AuCu3O2 (R-3m) by GW (G0W0@PBE) => calculated smallest direct gap 0.895 eV
Pb2Sn2S3Se (Cm) by SevenNet-l3i5 (machine-learned potential) => formation energy -0.48 eV per atom
Li2TaNbO6 (R-3), +1.5% uniaxial strain along [1-100], other dimensions held by GGA-PBE (remark: doubtful) => electron effective mass 0.62 electron masses
CuCo4AlSe8 (F-43m), -0.5% uniaxial strain along [111] by GGA-PBE => lattice constant a 10.13 Å, density 6.122 g/cm³, mean distance to the nearest neighbour 2.393 Å, shortest distance from Co to its first shell of neighbours 2.362 Å, longest distance from Co to its first shell of neighbours 2.436 Å, mean transverse strain 0.134 %
Sr2TiNbO6 (P4/mmm) by GGA-PBE => density of states within about 0.2 eV of the Fermi level 0.213 states/eV per atom
RuCoSi2 (P21), -3% biaxial strain in the (001) plane by r²SCAN => largest spin moment on one atom 0.929 μB
Mg3HgF8 (Pmmm) by DFT-LDA (remark: doubtful) => hole mass (harmonic mean over directions) 1.581 m_e
K2GeBr6 (P2_1/c) by PBE+D3(BJ) => volume 30.5 Å³ per atom
wurtzite InN (P6_3mc), +0.8% uniaxial strain along [0001] by GGA-PBEsol => energy relative to the unstrained cell 0.460 meV/atom, uniaxial stress, positive in tension 1.431 GPa
CaF2-type CoSi2, +0.5% biaxial strain in the (001) plane by revPBE => volume 13.0 Å³ per atom; vs measured: unstrained CoSi2 (Fm-3m): volume = 12.87 Å³/atom (diffraction)
Ca3SiS (Pm-3m) by PET-OMAD-S (machine-learned potential) => shear modulus (Hill average) 31.19 GPa, Young's modulus (Hill average) 76.11 GPa, elastic constant C11 125.1 GPa, elastic constant C12 5.44 GPa, elastic constant C44 19.53 GPa
ZrSi2O6 (C222) by HSE => calculated smallest direct gap 6.965 eV
Co3Si (P6_3/mmc), no spin by GGA-PBE => calculated band gap 0.00 eV; vs measured: Co3Si (phase not stated): band gap = 0 eV (metallic, no gap)
Li2MnV3O8 (R-3m), at 2 GPa by AM05+U => density of states within about 0.4 eV of the Fermi level 0.163 states/eV per atom, spin polarisation near the Fermi level 99.95 %, largest spin moment on one atom 3.779 μB
TaNbW2 (P2/m) by GGA-PBEsol => shortest distance from Ta to its first shell of neighbours 2.775 Å, longest distance from Ta to its first shell of neighbours 2.779 Å
antiperovskite Fe3NiN by revTPSS => calculated band gap 0.00 eV